Computed values

elpasolite LaNaCs2I6 was studied in an estimate of Ce³⁺'s light (PBEsol ΔSCF and a learned potential's force constants), where its estimated Stokes shift of the Ce³⁺ emission equals 0.12 eV and its estimated FWHM of each of the two Ce³⁺ emission bands at 300 K equals 135 meV.
Within an estimate of Ce³⁺'s light (PBEsol ΔSCF and a learned potential's force constants), diyttrium trisulfate in R-3c, rhombohedral is found to have an estimated Stokes shift of the Ce³⁺ emission of 0.26 eV and an estimated FWHM of each of the two Ce³⁺ emission bands at 300 K of 205 meV.